orthorhombic Ca<sub>5</sub>TiN<sub>4</sub>F<sub>2</sub> (Amm2); r2SCAN; avg. Bader charge (Ca) 1.46 e; avg. Bader charge (Ti) 1.97 e; avg. Bader charge (N) -1.88 e; avg. Bader charge (F) -0.89 e
monoclinic La<sub>2</sub>NiPt<sub>6</sub>Ge (C2/m); r2SCAN; hyperbolic bandwidth 0.00 eV; mean imaginary part of the interband dielectric function from 800 to 2500 nm 37
trigonal Sr<sub>2</sub>ScS<sub>3</sub> (P-3m1); r2SCAN; reflectivity for light of wavelength 450 nm 12 %; reflectivity for light of wavelength 550 nm 5 %; reflectivity for light of wavelength 633 nm 12 %; reflectivity for light of wavelength 650 nm 15 %
tetragonal Ta<sub>2</sub>Nb<sub>2</sub>Mn (I4/mmm); r2SCAN; hyperbolic bandwidth 0.00 eV; mean imaginary part of the interband dielectric function from 800 to 2500 nm 39
rhombohedral Rb<sub>3</sub>Sc<sub>3</sub>NpS<sub>8</sub> (R-3m), 237Np Mössbauer spectrum; r²SCAN+rVV10; Np isomer shift relative to NpAl<sub>2</sub> -5 mm/s
monoclinic strontium nickel molybdate (P2<sub>1</sub>/c); r²SCAN+U; theoretical band gap E<sub>g</sub> 2.6 eV; vs measured: Sr2NiMoO6 (I4/m): band gap 2.1 eV (nanostructure, optical absorption)
tetragonal ScPt<sub>6</sub>Sb (P4/mmm); r2SCAN; imaginary part of the interband dielectric function at 3 eV 21; imaginary part of the interband dielectric function at 5 eV 9.0
BaPt6Al12 (R-3m); r2SCAN; mean imaginary part of the interband dielectric function from 800 to 2500 nm 34
orthorhombic La<sub>2</sub>Te<sub>2</sub>S (Cmc2<sub>1</sub>); r²SCAN+rVV10; E<sub>f</sub> -2.1 eV/atom
monoclinic K<sub>2</sub>Pu<sub>2</sub>VS<sub>6</sub> (C2/m); r²SCAN+rVV10; Pu 6d partial density of states at the Fermi level per eV per Pu atom 0.031; Pu 5f partial density of states at the Fermi level per eV per Pu atom 0.95; V 3d partial density of states at the Fermi level per eV per V atom 0.93; S 3p partial density of states at the Fermi level per eV per S atom 0.034
triclinic CuNi<sub>9</sub>O<sub>10</sub> (P-1); r²SCAN+U; avg. Bader charge (Cu) 1.17 e; avg. Bader charge (Ni) 1.29 e; avg. Bader charge (O) -1.28 e
Y3MgZn (Cmcm); r2SCAN; stiffness matrix element C<sub>44</sub> 44.8 GPa; stiffness matrix element C<sub>55</sub> 22.3 GPa; stiffness matrix element C<sub>66</sub> 42.8 GPa
triclinic USeBr (P-1); r²SCAN+rVV10 shifted to the HSE06 gap; theoretical optical absorption onset relative to E<sub>g</sub> 0.08 eV; E<sub>onset</sub> (direct absorption, α = 10/μm) 1.93 eV; direct absorption coefficient at 589 nm 21 per μm; ideal solar cell efficiency for a 0.5 μm thick absorber with direct absorption only 25.8 %
tetragonal Ni<sub>3</sub>Pt<sub>4</sub>Zn (I4/mmm); r2SCAN; CIELAB lightness L* 84; CIELAB red-green coordinate a* 1; b* 1; CIELAB chroma C* 1
cubic CaAuBi; r²SCAN+rVV10; abs. cross section per particle volume (small sphere in water, 400–700 nm) 12 μm²/μm³; abs. cross section per particle volume (small sphere in water, 700–1350 nm) 3.8 μm²/μm³
triclinic C<sub>22</sub>H<sub>26</sub>CdCl<sub>2</sub>N<sub>6</sub>O<sub>12</sub> (P-1); r²SCAN+rVV10; per-atom electron population of the occupied C(2p) states 2.8; occupied C 2p band center relative to the valence band maximum -4.95 eV; per-atom electron population of the occupied O(2p) states 4.8; occupied O 2p band center relative to the valence band maximum -3.63 eV; per-atom electron population of the occupied Cl(3p) states 1.4; occupied Cl 3p band center relative to the valence band maximum -7.99 eV
tetragonal NaZnAs (P4/nmm); r2SCAN; band gap pressure coefficient 33.2 meV/GPa; theoretical volume deformation potential of the band gap a<sub>V</sub> -1.43 eV; theoretical a<sub>V</sub> (lowest direct gap) -1.43 eV; bulk modulus B 43.0 GPa
cubic Zr<sub>6</sub>AuIn (Pm-3); r2SCAN (remark: metallic, and in good metals electrons carry most of the heat); electronic thermal conductivity κ<sub>e</sub> at 300 K estimated using the Wiedemann-Franz law 15 W/m-K; Pugh ratio (K/G) 1.90; longitudinal acoustic velocity 4.79 km/s; shear sound velocity 2.66 km/s; Debye sound velocity v<sub>D</sub> 2.97 km/s; Θ<sub>D</sub> 317 K; amorphous limit of the lattice thermal conductivity 0.73 W/m-K
cubic CrMnIrGe (F-43m); r2SCAN; Fermi-level DOS including spin-orbit effects 0.41 per eV per atom
Ti8C2N3 (C2/m); r2SCAN; ρλ product along the least favorable axis 22.7 ×10⁻¹⁶ Ω m²
hexagonal SrC<sub>8</sub> (P6/mmm); r2SCAN (remark: metallic, and in good metals electrons carry most of the heat); Pugh ratio (K/G) 1.56; longitudinal acoustic velocity 9.65 km/s; shear sound velocity 5.67 km/s; Debye sound velocity v<sub>D</sub> 6.28 km/s; Θ<sub>D</sub> 827 K; amorphous limit of the lattice thermal conductivity 2.3 W/m-K
trigonal Cs<sub>2</sub>Zr(PO<sub>4</sub>)<sub>2</sub> (P-3m1); r2SCAN; electron effective mass m* 1.40 m_0
orthorhombic Ag<sub>3</sub>Sb (Pmmn); r2SCAN; average atomic basin volume of silver from Bader analysis 18.0 Å^3; average atomic basin volume of antimony from Bader analysis 23.8 Å^3
monoclinic Cs<sub>3</sub>Ce<sub>2</sub>YSe<sub>6</sub> (C2/m); r²SCAN+rVV10; volume per atom 34 A^3/atom